Task: estimate the DFT-r2SCAN result for Zn2SeTe (P3m1).
Answer: hole mass (harmonic mean over directions) 0.280 m_e

Task: estimate the DFT (LDA) result for Hg (P6/mmm).
Answer: density of states within about 0.2 eV of the Fermi level 0.244 states/eV per atom and mean Fermi velocity 11.59 10⁵ m/s

Task: estimate the DFT-PBEsol result for HgZnK2Br6 (P4/mmm) (at a pressure of 4.5 GPa).
Answer: lattice constant a 5.159 Å, lattice constant c 10.30 Å, density 4.988 g/cm³, mean distance to the nearest neighbour 2.717 Å and mean distance from the Zn site to its 6 nearest neighbours 2.528 Å

Q: What does rigid-ion Morse (force field) give for MgZn4O5 (I-4m2) (-3% biaxial strain in the (100) plane)?
A: The volume is 11 Å³ per atom.

Q: What does DFT-PBEsol give for AlInSb2 (P3m1)?
A: The volume is 32 Å³ per atom.

Task: estimate the DFT-PBEsol result for AlGaSb2 (P-4m2).
Answer: density 4.904 g/cm³, mean distance to the nearest neighbour 2.653 Å, lattice constant a 4.338 Å, lattice constant c 6.121 Å and mean distance from the Sb site to its 4 nearest neighbours 2.655 Å

Q: What does DFT-PBEsol give for GeC3O8 (C2) (+4.5% biaxial strain in the (001) plane)?
A: The electron effective mass is 0.89 electron masses.

Experimentally, unstrained ZnKP (P63/mmc) has a volume of 24.48 Å³/atom (diffraction).
Q: What does PBE+D4 give for ZnKP (P63/mmc) (ε_biax = -1% in the (0001) plane)?
A: The volume is 24 Å³ per atom.